DFT results

[DFT-HSE06] ZnHf₂Mg in #99: DOS within ~0.2 eV of E_F = 0.426 states/eV per atom, average v_F = 5.759 10⁵ m/s
[DFT-HSE06] AgO₂ in #71, on the lattice of LiO2: DOS within ~0.2 eV of E_F = 0.552 states/eV per atom
[optB88-vdW] Sn₂Cu₄Ti₃ in #189: DOS within ~0.2 eV of E_F = 0.612 states/eV per atom
[DFT-HSE06] L12 Pt₃Fe, -1.5% uniaxial strain along [110] (remark: not the ground state): DOS within ~0.2 eV of E_F = 0.344 states/eV per atom, spin polarization near the Fermi level = -19.98 %, maximum site-projected spin moment = 3.849 μB, energy difference ΔE with respect to the unstrained lattice = 3.359 meV/atom, uniaxial tensile stress (negative in compression) = -4.827 GPa [experiment: unstrained Pt3Fe (Pm-3m): ordered moment 3.3 μB (for Fe, neutron diffraction)]
[DFT-PBEsol] AuSrGe₃ in #107: DOS within ~0.2 eV of E_F = 0.258 states/eV per atom
[DFT-PBEsol] AlTa in #187: DOS within ~0.2 eV of E_F = 0.493 states/eV per atom, average v_F = 5.896 10⁵ m/s, polarization-averaged intraband plasma energy = 5.606 eV, bare in-plane plasma frequency ω_p,ab = 6.390 eV, free-carrier plasma energy in the c direction = 3.552 eV, (ρλ)_avg over directions = 10.41 10⁻¹⁶ Ω m²
[DFT-PBEsol] GaPd₂Y₃ in #123: DOS within ~0.2 eV of E_F = 0.592 states/eV per atom, Hill-averaged shear modulus G_H = 34.78 GPa, polycrystalline Young's modulus (Hill) = 92.09 GPa, elastic modulus C11 = 127.5 GPa, elastic modulus C12 = 70.16 GPa, elastic modulus C13 = 66.91 GPa
[DFT-r2SCAN] AgAuMg₂ in #119: DOS within ~0.2 eV of E_F = 0.194 states/eV per atom, average v_F = 11.42 10⁵ m/s, polarization-averaged intraband plasma energy = 6.548 eV, bare in-plane plasma frequency ω_p,ab = 7.156 eV, free-carrier plasma energy in the c direction = 5.121 eV, (ρλ)_avg over directions = 14.25 10⁻¹⁶ Ω m²
[DFT (LDA)] Ga₃AsSb₂ in #156, at 4 GPa: DOS within ~0.2 eV of E_F = 0.028 states/eV per atom
[vdW-DF3-opt2] ZnRu₂V in #123, at 16 GPa: DOS within ~0.2 eV of E_F = 0.632 states/eV per atom, average v_F = 3.696 10⁵ m/s
[DFT (LDA)] TiTaNbIr in F-43m, -1.5% biaxial strain in the (001) plane: DOS within ~0.2 eV of E_F = 0.726 states/eV per atom, average v_F = 3.706 10⁵ m/s
[DFT (LDA)] Al₃Ru₄Ti in #123: DOS within ~0.2 eV of E_F = 0.708 states/eV per atom
[MS1] GaNi₂Ca in #166: DOS within ~0.2 eV of E_F = 0.603 states/eV per atom, average v_F = 4.479 10⁵ m/s
[DFT-HSE06] Ru2N in R-3m, at 8 GPa: DOS within ~0.2 eV of E_F = 0.771 states/eV per atom, average v_F = 5.293 10⁵ m/s
[DFT-PBEsol] CdScLaMg in #216, +2% uniaxial strain along [100], other dimensions held: DOS within ~0.2 eV of E_F = 1.236 states/eV per atom, average v_F = 2.418 10⁵ m/s, energy difference ΔE with respect to the unstrained lattice = 2.867 meV/atom, uniaxial tensile stress (negative in compression) = 1.741 GPa
[GAM] NaPrSe2 in R-3m: DOS within ~0.2 eV of E_F = 1.591 states/eV per atom, average v_F = 0.520 10⁵ m/s, spin polarization near the Fermi level = 100 %, maximum site-projected spin moment = 2.179 μB
[PBEsol+D3(BJ)] ZnCu₃N in #221: DOS within ~0.2 eV of E_F = 0.431 states/eV per atom
[DFT-PBEsol] Al₅Hf in #65, -1% uniaxial strain along [001]: DOS within ~0.2 eV of E_F = 0.517 states/eV per atom, energy difference ΔE with respect to the unstrained lattice = 0.543 meV/atom, uniaxial tensile stress (negative in compression) = -1.293 GPa
[DFT-r2SCAN] Al₂In₃NAs₄ in #160: DOS within ~0.2 eV of E_F = 0.049 states/eV per atom
[DFT-PBEsol] Ag₂RuSc₃ in #123: DOS within ~0.2 eV of E_F = 0.680 states/eV per atom, Hill-averaged shear modulus G_H = 41.31 GPa, polycrystalline Young's modulus (Hill) = 109.9 GPa, elastic modulus C11 = 162.2 GPa, elastic modulus C12 = 85.47 GPa, elastic modulus C13 = 85.25 GPa
[optB88-vdW] MoCo5 in P-62m: DOS within ~0.2 eV of E_F = 1.109 states/eV per atom, spin polarization near the Fermi level = -19.12 %, maximum site-projected spin moment = 0.885 μB
[DFT-HSE06] Ru₄FeMnTa₂ in #139: DOS within ~0.2 eV of E_F = 0.252 states/eV per atom, spin polarization near the Fermi level = 52.08 %, maximum site-projected spin moment = 4.150 μB
[DFT-HSE06] PtTiNb₆ in #200: DOS within ~0.2 eV of E_F = 0.893 states/eV per atom
[DFT (LDA)] GaCo₄Y in #216: DOS within ~0.2 eV of E_F = 1.396 states/eV per atom, spin polarization near the Fermi level = -56.13 %, maximum site-projected spin moment = 0.753 μB [experiment: GaCo4Y (alloy, P6/mmm): ordered moment 0.9 μB (for Co, 293 K, neutron powder diffraction)]